rVV10 predicts that Hg2Te2Se3S in Cm, monoclinic has a calculated Eg of 0.19 eV.
GGA-PBEsol predicts that Lu2S2O6ClF in Pm, monoclinic has an average high-frequency dielectric constant of 2.897 and a long-wavelength index of refraction (isotropic average) of 1.702.
r2SCAN+rVV10 predicts that MoCo2 in Immm, orthorhombic (under biaxial strain of +3% in the (001) plane, other dimensions fixed) has a N(E) within ~0.2 eV of EF of 0.741 states/eV per atom, a mean Fermi velocity ⟨vF⟩ of 3.621 10⁵ m/s, a spin polarisation of the electronic states near the Fermi level of -29.97 % and a largest local magnetic moment (spin contribution) of 1.540 Bohr magnetons.
r2SCAN+D3(BJ)+SOC gives Hf2TeSeS8 in P-1, triclinic an E_form of -0.85 eV/atom.
r2SCAN+D3(BJ) gives 2H-WS2 in P63/mmc, hexagonal a lowest zone-center optical phonon frequency (negative if imaginary) of 25.99 cm⁻¹, an average κL at room temperature of 136.5 W/(m K), a κph(300 K) perpendicular to the c axis of 203.2 W/(m K), a phonon thermal conductivity along the c-axis at room temperature of 3.336 W/(m K) and an isotopically pure lattice thermal conductivity κ_pure at room temperature, averaged over x, y and z of 191.0 W/(m K). When WS2 (P63/mmc) is measured, the thermal conductivity is 53 W/(m K) (bilayer), the thermal conductivity is 124 W/(m K) (in the basal plane, 295 K) and the thermal conductivity is 2.9 W/(m K) (along c, 295 K, frequency-domain thermoreflectance).
LDA gives MgPbGeO4 in Pmc21, orthorhombic a N(E) within ~0.4 eV of EF of 0.156 states/eV per atom.
r²SCAN predicts that rhombohedral Bi in R-3m (+3% uniaxial strain along [1-100]) (remark: without LO-TO splitting) has an ω_max(Γ) of 113 cm⁻¹. Experimentally, unstrained Bi (rhombohedral, R-3m) has a highest zone-centre phonon of 90 cm⁻¹ (single crystal, 300 K, Raman scattering).
HSE06+BSE gives Li3Sb in Fm-3m, cubic a lowest direct exciton binding energy of 0.177 eV, an energy of the lowest optically active exciton of 3.162 eV and a real part of the complex refractive index at 589 nm with excitonic effects of 3.884.
MS1 predicts that hexagonal TiB2 (-2.25% uniaxial deformation along [11-20]) has a N(E) within ~0.2 eV of EF of 0.131 states/eV per atom, an E_strain of 9.136 meV per atom and a uniaxial stress (+ tensile, − compressive) of -15.37 GPa.
MACE-MPA-0 (machine-learned potential) gives Ir4Co in I4/m a volume per atom of 13.8 A^3/atom.
GGA-PBEsol predicts that SrZrN2 in R-3m has an elastic constant C44 of 107.8 GPa, a VRH Poisson's ratio of 0.210, an isotropic aggregate VP of 7.288 km s⁻¹, a S-wave velocity of the polycrystalline material of 4.415 km s⁻¹ and a ΘD (elastic) of 598.7 K.
r²SCAN gives PtPd3Mn4 in I4/mmm, tetragonal a volume per atom of 14.8 A^3/atom.